Computed values

1. cubic potassium chlorostannate [Fm$\bar{3}$m], +2.25% biaxial strain in the (001) plane: PBE density 2.484 g/cm^3, mean nearest-neighbour distance 2.724 Å, shortest Cl nearest-neighbour distance 2.457 Å, largest Cl–ligand distance in the first coordination shell 2.476 Å, (001) out-of-plane strain -2.327 % [measured: unstrained K2SnCl6 (cubic, Fm-3m): density = 2.71 g/cm³]
2. monoclinic AgS [C2/c]: LDA density 6.423 g/cm^3, mean nearest-neighbour distance 2.401 Å, a-axis lattice constant 6.060 Å, lattice parameter b 4.055 Å, c-axis lattice parameter 6.166 Å, conventional unit-cell parameter β 107.2 degrees
3. trigonal InBN$_2$ [P3m1]: PET-MAD-S 1.6 (machine-learned potential) average volume per atom 10.6 Å3/atom
4. monoclinic PbSn$_6$Si$_3$ [Cm], -1.5% uniaxial strain along [100]: PBE density of states N(E) averaged over approximately E$_F$ ± 0.2 eV 0.033 states/eV per atom
5. TiSi5N8 [I-4], at 6 GPa: HSE06 calculated energy band gap 4.33 eV
6. CoIr [R-3m], on the lattice of CoFe: r2SCAN density of states N(E) averaged over approximately E$_F$ ± 0.2 eV 1.033 states/eV per atom, ⟨v$_F$⟩ 4.880 10⁵ m/s, electron spin polarization in an energy window around E$_F$ -6.07 %, largest local magnetic moment (spin contribution) 1.441 Bohr magnetons
7. monoclinic Mo$_3$W$_2$Al [Pm], +2% biaxial strain in the (100) plane, other dimensions held: PBEsol calculated energy band gap 0.00 eV
8. HfZrO4 [P-4m2], +1.6% uniaxial strain along [110]: LDA calculated minimum direct band gap 4.177 eV
9. HfSnSSe3 [P3m1], +1.5% biaxial strain in the (0001) plane: PBE+D3(BJ) average volume per atom 24.9 Å3/atom
10. rhombohedral TaLi$_7$O$_6$ [R3]: HSEsol calculated energy band gap 5.95 eV
11. rhombohedral Sn$_2$ZnCdO$_6$ [R3], R3 order with 100% unlike pairs: PBE ΔE relative to the R3 ordered structure (46% unlike pairs) 12.78 meV per atom
12. Cd2AsCl, sheet: PBE (remark: doubtful) electron work function 4.68 eV
13. monoclinic MoW [P2$_1$/m]: PBE formation energy per atom 0.00 eV per atom
14. orthorhombic NbTaO$_5$ [Pmc2$_1$], +0.75% uniaxial strain along [010]: AM05 (remark: doubtful) direction-averaged hole mass m$_h$ (harmonic mean) 5.046 m0
15. spinel nickel thioindate, -2.25% uniaxial strain along [111]: PBEsol magnetization M 0.17 μB per atom
16. orthorhombic ZrHf$_2$CN$_2$ [Imm2], -1% biaxial strain in the (001) plane: LDA a-axis lattice constant 3.170 Å, lattice parameter b 4.474 Å, c-axis lattice parameter 9.681 Å, density 11.81 g/cm^3, mean nearest-neighbour distance 2.231 Å, shortest Zr nearest-neighbour distance 2.237 Å
17. Lu2Si2O7 [C2/m]: PBEsol0 calculated energy band gap 7.04 eV [measured: optical gap = 7.15 eV (10 K, exciton peak in synchrotron VUV luminescence excitation)]
18. orthorhombic Sn$_4$Au [Ccce], +1.2% uniaxial strain along [001]: PBEsol calculated energy band gap 0.00 eV
19. TlGaSeTe [Fmmm]: HSE06@PBE (remark: doubtful: the k-points may have missed a band edge, or a crossing of bands) calculated energy band gap 0.64 eV
20. cubic GaAg$_2$Sn [Fm$\bar{3}$m], at 12 GPa: PBEsol calculated energy band gap 0.00 eV
21. hexagonal Ni$_{12}$Eu$_2$P$_7$ [P$\bar{6}$]: PBE+U average volume per atom 12.8 Å3/atom
22. SnGe [P63mc]: GFN1-xTB (tight binding) total energy with respect to the F222 structure 99.00 meV per atom
23. monoclinic Zn$_3$PbSeSTe$_2$ [Cm]: LDA direction-averaged hole mass m$_h$ (harmonic mean) 0.675 m0
24. orthorhombic GeSiO$_4$ [Cmmm], +2% biaxial strain in the (001) plane: PBEsol strain energy per atom 8.383 meV per atom, average of the two in-plane principal stresses (tension taken as positive) 7.814 GPa
25. rhombohedral dibismuth triselenide: LDA formation energy per atom -0.32 eV per atom [measured: formation enthalpy = -139 kJ/mol (at 298 K, by electromotive force measurements)]
26. V2TaNbO8 [Pm], no spin: vdW-DF-C09 (remark: doubtful: it includes the strain energy of another functional's geometry) energy difference E − E$_{FM}$ (reference initialized as FM) 294.6 meV per V atom
27. monoclinic SnSi$_3$O$_8$ [C2/m], -3% biaxial strain in the (010) plane: r2SCAN average volume per atom 8.4 Å3/atom
28. monoclinic Mo$_4$SSe$_7$ [Pm]: PBE+D3(BJ) density 6.897 g/cm^3, mean nearest-neighbour distance 2.495 Å, a-axis lattice constant 5.647 Å, lattice parameter b 3.261 Å, c-axis lattice parameter 12.66 Å, conventional unit-cell parameter β 90.01 degrees
29. Pb2ZrTiO6 [Pmm2]: HSE06 calculated minimum direct band gap 3.588 eV
30. orthorhombic ZrHfMgBaO$_6$ [Pmmm]: MACE-MPA-0 (machine-learned potential) (remark: without LO-TO splitting) highest optical phonon frequency at Γ 791 cm⁻¹
31. monoclinic AlIn$_3$Cu$_4$O$_8$ [P2/m]: r2SCAN shortest O nearest-neighbour distance 1.838 Å, largest O–ligand distance in the first coordination shell 2.224 Å
32. Sb₂SSeTe, free-standing 2D crystal, isotropic in-plane strain of +1.5%: r²SCAN+D3(BJ) (remark: doubtful) ionization energy 5.17 eV